Compound & Space group & Case & lab value & Method & Remark & Result \\
\hline
fcc Ru & - & - & Ru (P63/mmc): volume 13.55 Å³/atom (diffraction) & LDA & - & volume 13.1 Å³ per atom \\
AlRu & P-6m2 & constrained to the AgAl lattice & - & PET-OMat-S (machine-learned potential) & without LO-TO splitting & highest zone-center phonon 191 cm⁻¹ \\
γ-Si$_3$N$_4$ & - & +1.6% equibiaxial strain in (110) & - & GGA-PBEsol & - & energy relative to the unstrained cell 9.708 meV/atom; mean in-plane stress, positive in tension 11.69 GPa \\
6H-SiC & - & +4.5% equibiaxial strain in (0001) & unstrained SiC (6H, P63mc): electron mass 0.69 m_e & GGA-PBEsol & - & electron effective mass 0.39 electron masses \\